Calculated properties

| formula | space group | theory | volume [Å³/atom] | measured |
|---|---|---|---|---|
| GeS2 (germanium disulfide) | P4_2/nmc | r2SCAN+D4 | 22.4 | GeS2 (I-42d): volume 22.88 Å³/atom (diffraction) |
| Eu2AsCl | R-3m | r²SCAN | 28.5 | - |
| AgHg2BSe4 | I-4 | r2SCAN+rVV10 | 23.8 | - |
| GdSnTe | P4/nmm | r²SCAN | 28.9 | - |
| inverse spinel magnesium indium oxide | Imma | r2SCAN+rVV10 | 12.4 | - |
| Cr8Ru | R-3 | r²SCAN | 13.0 | - |
| Tl2Hg5Te8 | I-4m2 | r2SCAN+rVV10 | 35.2 | - |
| spinel cadmium aluminate | Fd-3m | r²SCAN | 10.5 | - |